MnCsN₂ [#64]; DFT (r2SCAN); formation energy from the elements -0.36 eV per atom
Sr4O3 [Pm-3m]; r2SCAN+rVV10; calculated energy band gap 0.00 eV
NiWO4 [I41md]; r2SCAN+U; V/N 10.8 A^3/atom; vs measured: NiWO4 (P2/c): volume = 10.65 Å³/atom (diffraction)
Cu₅NiCa₆As₆(231) [#38]; DFT (r2SCAN); r2SCAN-calculated energy of nondissociative adsorption of CH₄ -0.18 eV